When monoclinic ZrW2HfSi4 [No. 6] is calculated with SevenNet-l3i5 (machine-learned potential) (remark: doubtful: it relaxed to a cell whose proportions differ from the given one's by over 8%), the lowest optical phonon at the zone centre (negative if imaginary) is 94.41 cm⁻¹. We ran LDA on rhombohedral In2TeSe [No. 160] and found that its lowest optical phonon at the zone centre (negative if imaginary) is 36.30 cm⁻¹. When CaMg2PBi [P3m1] (+3.6% biaxial strain in the (11-20) plane) is calculated with WC, the lowest optical phonon at the zone centre (negative if imaginary) is 94.63 cm⁻¹. When 2H-WS2 [P63/mmc] is calculated with rVV10, the lowest optical phonon at the zone centre (negative if imaginary) is 24.51 cm⁻¹. When rutile GeO2 [No. 136] is calculated with r2SCAN, the lowest optical phonon at the zone centre (negative if imaginary) is 165.9 cm⁻¹, the mean electronic relative permittivity is 4.019 and the long-wavelength refractive index (mean over directions) is 2.005. In the lab, GeO2 (P42/mnm) shows an electronic permittivity of 4.4 (along c) and a refractive index of 2.05 (tetragonal, rutile). We ran PBEsol on trigonal Sc2InGaO6 [No. 164] (+2% biaxial strain in the (0001) plane, other dimensions held) and found that its lowest optical phonon at the zone centre (negative if imaginary) is 39.08 cm⁻¹ and its mean electronic relative permittivity is 4.932. We ran PET-OMAD-S (machine-learned potential) on tetragonal AgLi3H8N4 [No. 82] and found that its lowest optical phonon at the zone centre (negative if imaginary) is 54.46 cm⁻¹. When Ga [Cmce] is calculated with LDA, the lowest optical phonon at the zone centre (negative if imaginary) is 60.18 cm⁻¹. We ran PBE+D3(BJ) on trigonal In3GaSe3S [No. 156] (-3% biaxial strain in the (0001) plane) and found that its lowest optical phonon at the zone centre (negative if imaginary) is 18.01 cm⁻¹. When trigonal Mo2SSe2Te [No. 156] (+1.5% biaxial strain in the (0001) plane) is calculated with MACE-MPA-0+D3(BJ) (machine-learned potential), the lowest optical phonon at the zone centre (negative if imaginary) is 18.37 cm⁻¹. When tetragonal WMoO6 [No. 123] (at 9 GPa) is calculated with PET-OMat-S (machine-learned potential), the lowest optical phonon at the zone centre (negative if imaginary) is -155.7 cm⁻¹. When trigonal Cs2TiF6 [No. 164] (+0.75% biaxial strain in the (0001) plane) is calculated with PBEsol, the lowest optical phonon at the zone centre (negative if imaginary) is 50.03 cm⁻¹, the mean electronic relative permittivity is 2.471, the long-wavelength refractive index (mean over directions) is 1.572 and the birefringence (extraordinary less ordinary index) is -0.034.